2H-BaCoO3: theory against experiment

### Lattice constant a
| source | value | notes |
|---|---|---|
| PBEsol | 5.626 Å | calculated |
| r2SCAN | 5.657 Å | calculated |
| lab | 5.65 Å | powder X-ray diffraction |
| lab | 5.652 Å | hexagonal |

### Density
| source | value | notes |
|---|---|---|
| r²SCAN+U+rVV10 | 6.23 g/cm³ | calculated |
| r²SCAN+U | 6.13 g/cm³ | calculated |
| r2SCAN | 6.22 g/cm³ | calculated |
| PBEsol | 6.293 g/cm³ | calculated |
| PBE | 6.05 g/cm³ | calculated |
| r²SCAN+rVV10 | 6.32 g/cm³ | calculated |
| lab | 6.1 g/cm³ | BaNiO3 type |

### Lattice constant c
| source | value | notes |
|---|---|---|
| PBEsol | 4.705 Å | calculated |
| r2SCAN | 4.705 Å | calculated |
| lab | 4.75 Å | powder X-ray diffraction |
| lab | 4.763 Å | 2H-BaNiO3 type |